Computed values

With PBE+D3(BJ), we obtain for a sheet of InGaSeTe (R3m) (1 layer) (remark: doubtful) an electron affinity (EA) of 4.42 eV. With HSE06@PBE, we obtain for the BaSrF4 (100) surface (#129) (6.3 Å film) a theoretical energy gap of 7.14 eV. Calculations on a 2D sheet of SnGeTe2 with PBE+rVV10L (remark: doubtful) yield an electron affinity (EA) of 3.60 eV. With PBEsol, we obtain for a neutral Zn vacancy (site 1 of 2) in MgZn4O5 (Imm2) (30-atom cell) an average outward relaxation of the first-neighbor shell around the defect of 0.211 Å and a max. displacement of host atoms of 0.248 Å. Calculations on the Ge3SSeTe (010) surface (#8) (10.0 Å film) with rev-vdW-DF2 yield a theoretical energy gap of 0.74 eV. With r²SCAN, we obtain for the pyrite-type NiS2 (110) surface (3.9 Å film) an electron affinity (EA) of 5.39 eV. Calculations on the ilmenite-type MgSnO3 (0001) surface (13.9 Å film) with LDA yield a surface formation energy of 1.17 J/m2. With WC, we obtain for InGa2As3 (P3m1) a theoretical energy separation between the highest filled and lowest empty states of 0.000 eV. With PBE, we obtain for Al2CS (#156) a theoretical energy gap of 1.64 eV. Calculations on the Mg3P2 (11-20) surface (#164) (10.3 Å film) with r²SCAN (remark: doubtful: it includes the strain energy of another functional's geometry) yield a surface formation energy of 0.98 J/m2. Calculations on TaSiC2 (#156) (under +4.5% of biaxial strain in the (0001) plane (on the ordered crystal's own axes)) with WC yield a density of states N(E) averaged over approximately E_F ± 0.4 eV of 0.414 states/eV per atom. Calculations on a neutral B-site vacancy (V_B) in BSbO4 (#82) (24-atom cell) with r²SCAN (remark: doubtful: two programs disagree under PBEsol) yield a M_tot per cell of 3 μ_B and a maximum local spin moment of 0.557 μ_B. Calculations on a Si-on-As substitution (Si_As) in In2Al2N3As (#6) (1 in 4) with PBEsol yield a theoretical energy separation between the highest filled and lowest empty states of 0.000 eV. Calculations on a neutral Al vacancy (next to 8 Al and 4 Ga) in GaAl (Pm) (32-atom cell, Ga-rich) with r²SCAN yield an E_form of 0.45 eV. With LDA, we obtain for a Hg-on-Al substitution (Hg_Al) in ScGaAlInO6 (#146) (1 in 4) a lattice constant a of 5.169 Å, a lattice constant c of 13.76 Å, an avg. dopant–NN distance (6 neighbors) of 2.214 Å and an atomic volume change ΔΩ/Ω_0 of 3.437 %. Calculations on the 3C-SiC (110) surface (9.3 Å film, hydrogen-capped) with r²SCAN yield an electron affinity (EA) of 2.90 eV. Calculations on PdTe2 (P-3m1) with LDA yield a density of states N(E) averaged over approximately E_F ± 0.2 eV of 0.494 states/eV per atom and a Fermi-surface average of v_F of 6.384 10⁵ m/s. With r²SCAN, we obtain for the Fe2CoMn (110) surface (#123) (5.9 Å film) a vacuum work function of 4.77 eV. With PBEsol, we obtain for wurtzite InN (P63mc) a volume of 15.4 Å³/atom. Measurements on it find a volume of 15.39 Å³/atom (diffraction). Calculations on the (010) surface of CoNiGeSi (Pmc21) (11.8 Å film) with PBEsol yield a vacuum work function of 4.37 eV. Calculations on the CaHfSi2 (010) surface (#38) (6.0 Å film) with LDA yield a theoretical energy gap of 0.00 eV. With PBEsol, we obtain for the Al2CoCu (110) surface (#123) (6.0 Å film) a theoretical energy gap of 0.00 eV. Calculations on a neutral P-site vacancy (V_P) in Ta2AsP (#44) (36-atom cell, from the pure elements) with r²SCAN+SOC (remark: doubtful: it includes the strain energy of another functional's geometry) yield an E_form of 4.71 eV. Calculations on Te substituting for Se (next to 1 Hg and 3 Mg) in MgHgSe2 (R3m) (1 in 14) with HSE06@PBE yield a theoretical widest gap in the density of states around E_F of 1.164 eV and a theoretical energy separation between the highest filled and lowest empty states of 1.164 eV. Calculations on the Pt2Al3 (0001) surface (#164) (10.5 Å film) with PBE yield a surface formation energy of 1.43 J/m2. Calculations on the PdAg3 (100) surface (#139) (10.3 Å film) with LDA yield a vacuum work function of 4.93 eV. With PBEsol, we obtain for the AgHf2N3 (11-20) surface (#166) (4.9 Å film) a surface formation energy of 2.23 J/m2. With PBE, we obtain for the (100) surface of Ga2Al3P2As3 (Imm2) (6.0 Å film) an average nearest-neighbor distance of 2.400 Å, a film thickness (nucleus to nucleus) of 4.556 Å and a min. internuclear distance of 2.341 Å. With PBEsol, we obtain for zinc-blende GaN (F-43m) a lattice constant a of 4.496 Å, a ρ of 6.118 g/cm3, an average nearest-neighbor distance of 1.947 Å and a mean separation ⟨d⟩ between gallium and its 4 closest neighbors of 1.947 Å. As measured, it has a = 4.51 Å (cubic) and a density of 6.095 g/cm³ (zincblende). With PBEsol, we obtain for a neutral Co vacancy in MgCo2S4 (Fd-3m) (28-atom cell) an average outward relaxation of the first-neighbor shell around the defect of 0.177 Å and a max. displacement of host atoms of 0.309 Å. With PBE0@PBE, we obtain for the LiBeAs (001) surface (#129) (6.1 Å film) an electron affinity (EA) of 1.37 eV. With MACE-MPA-0+D3(BJ) (machine-learned potential), we obtain for Ga2SSe (#187) a bulk modulus of 38 GPa.